DFT results

compound; space group; theory; formation energy [eV/atom]; experiment
Na3AgO2; Ibam; r2SCAN; -1.16; -
RaBe2Cl6; P-1; r2SCAN+rVV10; -2.11; -
Hg2Cs; #74; PBEsol; -0.25; -
RbTe; #55; r2SCAN; -1.02; -
PON; #33; HSE06; -1.21; PON (alloy, I-42d): formation enthalpy -371.7 kJ/mol (298 K, high-temperature solution calorimetry in sodium molybdate melt)
InTi2HfB2; #160; PBE; -0.56; -
Ga2Se5; #4; r2SCAN+D4; -0.46; -
MoSe3; #11; r2SCAN+rVV10; -0.31; -